First-principles data

DFT (PBE) gives CrTaO4 in Cmmm a magnetization M of 0.50 μB/atom.
rev-vdW-DF2 predicts that trigonal ordered SnS0.5Se1.5 in P3m1, trigonal has a calculated E_g^dir of 0.509 eV.
DFT (PBE) gives orthorhombic MgV2O4 in Imma, orthorhombic (under +4.5% shear between [100] and [001]) a mean NN distance of 1.939 Å, a shortest V–X distance (X in the first shell) of 1.872 Å and a largest V–ligand distance in the first coordination shell of 2.062 Å.
SevenNet-l3i5+D3(BJ) (machine-learned potential) gives tetragonal Na2La2Sn3O10 in I4/mmm, tetragonal a formation energy from the elements of -2.21 eV per atom.
DFT (r2SCAN) predicts that trigonal Pb5C3Ge2 in P3m1, trigonal has a mean density of states in a window of roughly ±0.2 eV centred on E_F of 0.204 states/eV per atom.
DFT (PBE) gives a 2D sheet of Ta2MoS5Se a calculated band-gap energy of 0.20 eV.
DFT (PBE) gives bcc iron in Im-3m, cubic (uniaxial [001] strain of +2.4%) a mean density of states in a window of roughly ±0.2 eV centred on E_F of 0.938 states/eV per atom, a mean magnitude of the group velocity on the Fermi surface of 4.152 10⁵ m/s, a spin polarisation near the Fermi level of 45.83 % and a maximum local spin moment of 2.147 μ_B. Measurements on unstrained Fe (Im-3m) find an ordered moment of 2.2 μB (for Fe, neutron scattering).
PET-OMat-S (machine-learned potential) predicts that trigonal ScInAlN3 in P3m1, trigonal has a volume of 11.0 Å³/atom.
DFT (PBEsol) predicts that rhombohedral ordered AlAs0.2Sb0.8 in R3m, rhombohedral (+1% biaxial strain parallel to (0001)) has a calculated band-gap energy of 0.36 eV.
DFT (PBE) gives Ga3NPAs in P3m1 (+1.2% biaxial strain in the (11-20) plane) a length of lattice vector a of 3.768 Å, a unit-cell edge length c of 9.344 Å, a mass density of 4.809 g cm⁻³, a mean NN distance of 2.212 Å, a shortest N–X distance (X in the first shell) of 1.984 Å and a largest N–ligand distance in the first coordination shell of 2.292 Å.
DFT (PBE) gives rhombohedral K2BiSbO6 in R3, rhombohedral (-4.5% biaxial strain parallel to (10-10)) a unit-cell edge length c of 17.73 Å, a mass density of 5.226 g cm⁻³, a mean NN distance of 2.144 Å, a shortest Bi–X distance (X in the first shell) of 2.113 Å, a largest Bi–ligand distance in the first coordination shell of 2.178 Å and an out-of-plane strain normal to (10-10) of 3.310 %.
DFT-LDA predicts that half-Heusler yttrium platinum bismuthide (-4.5% biaxial strain parallel to (111)) has a min. optical phonon freq. at Γ (imag. as negative) of 124.4 cm-1.
SevenNet-l3i5 (machine-learned potential) predicts that trigonal Mn2Pd in P-3m1, trigonal has a volume of 11.9 Å³/atom.
DFT (PBE) predicts that GeSi4 in R-3m (+1.5% uniaxial strain along [1-100], other dimensions held) has a calculated E_g^dir of 1.004 eV.
PBE+D3(BJ) predicts that In3GaSe3S in P3m1 (at 4 GPa) has an electron effective mass of 0.09 m_0.
DFT (PBE) gives Ru2FeV in Fm-3m a formation energy from the elements of -0.08 eV per atom.
rev-vdW-DF2 predicts that monoclinic MgSn2GeO4 in Cm, monoclinic (P = 0.5 GPa) has a largest Sn–ligand distance in the first coordination shell of 2.358 Å and a relative volume change of -1.335 %.
SevenNet-0 (machine-learned potential) predicts that HgCdSSe in Pmm2 has a min. optical phonon freq. at Γ (imag. as negative) of 27.63 cm-1.
DFT (PBEsol) gives CuAu-ordered copper indium sulfide in P-4m2, tetragonal (uniaxial [100] strain of +1%) a volume of 20.9 Å³/atom. Measurements on unstrained CuInS2 (I-42d) find a volume of 21.22 Å³/atom (diffraction).
DFT (r2SCAN) gives cubic Ni2CuSn in F-43m, cubic a volume of 13.1 Å³/atom. As measured, Ni2CuSn (Fm-3m) has a volume of 13.05 Å³/atom (diffraction).
MACE-MPA-0 (machine-learned potential) predicts that tetragonal copper(II) oxide in P4/nmm, tetragonal (remark: doubtful: it includes the strain energy of another functional's geometry) has a formation energy from the elements of -0.54 eV per atom. In experiments on CuO (monoclinic, C2/c), the formation enthalpy is -155.2 kJ/mol (298 K).
vdW-DF-C09 gives tetragonal ordered Ge0.2Si0.8C in I-4m2, tetragonal a hole eff. mass (directional harmonic avg.) of 0.470 m_0.
MACE-MPA-0 (machine-learned potential) predicts that monoclinic AsGaY2N4 in Pm, monoclinic has a volume of 16.0 Å³/atom.
DFT (PBE) predicts that orthorhombic ordered Hf0.75Zr0.25O2 in Pmm2, orthorhombic (+2.4% biaxial strain parallel to (100)) has a length of lattice vector a of 3.531 Å, a b lattice parameter of 7.366 Å, a unit-cell edge length c of 5.368 Å, a mass density of 8.976 g cm⁻³, a mean NN distance of 2.055 Å and a shortest Zr–X distance (X in the first shell) of 2.050 Å.
GLLB-SC predicts that trigonal ordered Ga0.5Al0.5N in P3m1, trigonal has a calculated E_g^dir of 4.190 eV.
DFT (PBEsol) gives HfGeO4 in I41/a (at 5 GPa) a volume of 10.0 Å³/atom. In the lab, HfGeO4 (I41/a) at ambient pressure shows a volume of 10.34 Å³/atom (diffraction).
PET-OMat-S (machine-learned potential) gives tetragonal Fe9CoPd2 in P4/mmm, tetragonal (+1.5% biaxial strain parallel to (001)) a volume of 12.6 Å³/atom.
DFT (PBE) predicts that hexagonal CsMgCl3 in P63/mmc has a min. optical phonon freq. at Γ (imag. as negative) of 30.05 cm-1 and a ⟨ε_∞⟩ of 2.624.
DFT (r2SCAN) predicts that monoclinic AgHgBiS3 in Cc, monoclinic has a formation energy from the elements of -0.27 eV per atom.
DFT-LDA predicts that a 2D sheet of Bi3AsSeSTe4 (remark: doubtful) has an ionization potential (IP) of 5.34 eV.
r2SCAN+rVV10 predicts that rhombohedral zinc metastannate in R32, rhombohedral (remark: doubtful: it includes the strain energy of another functional's geometry) has a formation energy from the elements of -1.85 eV per atom.
revPBE gives trigonal YScInN3 in P3m1, trigonal a calculated band-gap energy of 1.22 eV.